Calculated properties

orthorhombic Sb2Se3 (Pnma), +1.5% shear strain between [001] and [010]
functional: DD-RSH-CAM
calculated smallest direct gap: 1.367 eV
experimental value: unstrained Sb2Se3 (Pnma): smallest direct gap = 1.22 eV

Lu<sub>2</sub>O<sub>3</sub> (Cmcm), -1% (010) biaxial strain
functional: r2SCAN+rVV10
calculated smallest direct gap: 3.002 eV
experimental value: unstrained Lu2O3 (Ia-3): band gap = 5.5 eV (optical edge)

Rb<sub>2</sub>Sn<sub>3</sub>Te<sub>5</sub> (C2/m)
functional: HISS
calculated smallest direct gap: 0.727 eV
hole mass (harmonic mean over directions): 0.567 m_e

Ag<sub>3</sub>AsO<sub>4</sub> (R3c)
functional: GW (G0W0 from HSE06)
calculated smallest direct gap: 1.947 eV
experimental value: Ag3AsO4 (P-43n): band gap = 1.6 eV (powder)

ScGa<sub>2</sub>AlN<sub>4</sub> (Pm), +4.5% shear deformation between [100] and [010]
functional: PBEsol
calculated smallest direct gap: 2.661 eV

SrHfS<sub>3</sub> (R-3)
functional: HSE12
calculated smallest direct gap: 3.811 eV
median energy of the optical transitions: 7.069 eV

ScPS<sub>4</sub> (P-1), -0.75% (001) biaxial strain
functional: rMS-RPBEl
calculated smallest direct gap: 2.226 eV

Ba<sub>2</sub>LaTaO<sub>6</sub> (R-3), under uniaxial strain of +0.75% in the [1-100] direction
functional: evGW0@r2SCAN
calculated smallest direct gap: 5.513 eV

wollastonite-type CaGeO<sub>3</sub>, +1.6% (001) biaxial strain
functional: r²SCAN
calculated smallest direct gap: 4.181 eV

C8H8OSe2 (P-1)
functional: PBEsol+D3(BJ)
calculated smallest direct gap: 1.923 eV

Cd3MgSe4 (R3m)
functional: SCAN
calculated smallest direct gap: 1.257 eV

C6H10Br2HgN2S4 (P-1)
functional: HSE06+D3
calculated smallest direct gap: 4.081 eV

BaNb2O6 (Pmma)
functional: HSE06
calculated smallest direct gap: 3.882 eV
experimental value: BaNb2O6 (C2221): band gap = 3.77 eV (powder, diffuse reflectance)

Mg2Cd8S6TeSe3 (Pm), at 2 GPa
functional: GW (G0W0 from r2SCAN)
calculated smallest direct gap: 2.094 eV

Ga<sub>4</sub>BP<sub>5</sub> (R3m), at 9 GPa
functional: HSE06
calculated smallest direct gap: 1.581 eV
hole mass (harmonic mean over directions): 0.248 m_e

Na<sub>5</sub>NpO<sub>6</sub> (C2/m), +1.5% (100) biaxial strain
functional: DD-RSH-CAM
calculated smallest direct gap: 5.641 eV